Calculated properties

Calculations on GeIrS2 (space group P21/c) with a learned potential, on a structure that the potential relaxed and DFT didn't yield a volume by a learned potential, on a structure that it relaxed and DFT didn't of 17.73 Å³ per atom, a formation energy by a learned potential, on a structure that it relaxed and DFT didn't of -0.470 eV per atom and an energy above rivals by a learned potential, on a structure that it relaxed and DFT didn't of 69 meV per atom.

With a learned potential, on a structure that the potential relaxed and DFT didn't, we obtain for TmCoTe (space group F-43m) a volume by a learned potential, on a structure that it relaxed and DFT didn't of 19.80 Å³ per atom, a formation energy by a learned potential, on a structure that it relaxed and DFT didn't of -0.811 eV per atom and an energy above rivals by a learned potential, on a structure that it relaxed and DFT didn't of 224 meV per atom.

Calculations on Cs3TaTe4 (space group I-43m) with a learned potential, on a structure that the potential relaxed and DFT didn't yield a volume by a learned potential, on a structure that it relaxed and DFT didn't of 45.78 Å³ per atom, a formation energy by a learned potential, on a structure that it relaxed and DFT didn't of -0.941 eV per atom and an energy above rivals by a learned potential, on a structure that it relaxed and DFT didn't of 61 meV per atom.

Calculations on Ni2Al2Si (space group Cmcm) with a learned potential, on a structure that the potential relaxed and DFT didn't yield a volume by a learned potential, on a structure that it relaxed and DFT didn't of 13.05 Å³ per atom, a formation energy by a learned potential, on a structure that it relaxed and DFT didn't of -0.528 eV per atom and an energy above rivals by a learned potential, on a structure that it relaxed and DFT didn't of 53 meV per atom.

With a learned potential, on a structure that the potential relaxed and DFT didn't, we obtain for K6Te (space group I4/mmm) a volume by a learned potential, on a structure that it relaxed and DFT didn't of 73.64 Å³ per atom, a formation energy by a learned potential, on a structure that it relaxed and DFT didn't of -0.360 eV per atom and an energy above rivals by a learned potential, on a structure that it relaxed and DFT didn't of 145 meV per atom.

Calculations on Mg5Al6O14 (space group P2/m) with a learned potential, on a structure that the potential relaxed and DFT didn't yield a volume by a learned potential, on a structure that it relaxed and DFT didn't of 9.22 Å³ per atom, a formation energy by a learned potential, on a structure that it relaxed and DFT didn't of -3.291 eV per atom and an energy above rivals by a learned potential, on a structure that it relaxed and DFT didn't of 89 meV per atom.

Experimentally, SeO2 (P42/mbc) has a volume of 14.58 Å³/atom (139 K, diffraction) and a formation enthalpy of -225.4 kJ/mol (298 K). With a learned potential, on a structure that the potential relaxed and DFT didn't, we obtain for selenious anhydride (SeO2) (space group Pbca) a volume by a learned potential, on a structure that it relaxed and DFT didn't of 14.06 Å³ per atom, a formation energy by a learned potential, on a structure that it relaxed and DFT didn't of -0.745 eV per atom and an energy above rivals by a learned potential, on a structure that it relaxed and DFT didn't of 52 meV per atom.

With a learned potential, on a structure that the potential relaxed and DFT didn't, we obtain for BaSn2F3 (space group P4/nmm) a volume by a learned potential, on a structure that it relaxed and DFT didn't of 21.37 Å³ per atom, a formation energy by a learned potential, on a structure that it relaxed and DFT didn't of -2.505 eV per atom and an energy above rivals by a learned potential, on a structure that it relaxed and DFT didn't of 206 meV per atom.

Calculations on LiV2N3 (space group P63/mcm) with a learned potential, on a structure that the potential relaxed and DFT didn't yield a volume by a learned potential, on a structure that it relaxed and DFT didn't of 8.22 Å³ per atom, a formation energy by a learned potential, on a structure that it relaxed and DFT didn't of -0.931 eV per atom and an energy above rivals by a learned potential, on a structure that it relaxed and DFT didn't of 59 meV per atom.

Calculations on BaInBi (space group P3m1) with a learned potential, on a structure that the potential relaxed and DFT didn't yield a volume by a learned potential, on a structure that it relaxed and DFT didn't of 36.35 Å³ per atom, a formation energy by a learned potential, on a structure that it relaxed and DFT didn't of -0.686 eV per atom and an energy above rivals by a learned potential, on a structure that it relaxed and DFT didn't of 70 meV per atom.

With a learned potential, on a structure that the potential relaxed and DFT didn't, we obtain for Bi3TaF6 (space group P-31m) a volume by a learned potential, on a structure that it relaxed and DFT didn't of 21.93 Å³ per atom, a formation energy by a learned potential, on a structure that it relaxed and DFT didn't of -2.197 eV per atom and an energy above rivals by a learned potential, on a structure that it relaxed and DFT didn't of 120 meV per atom.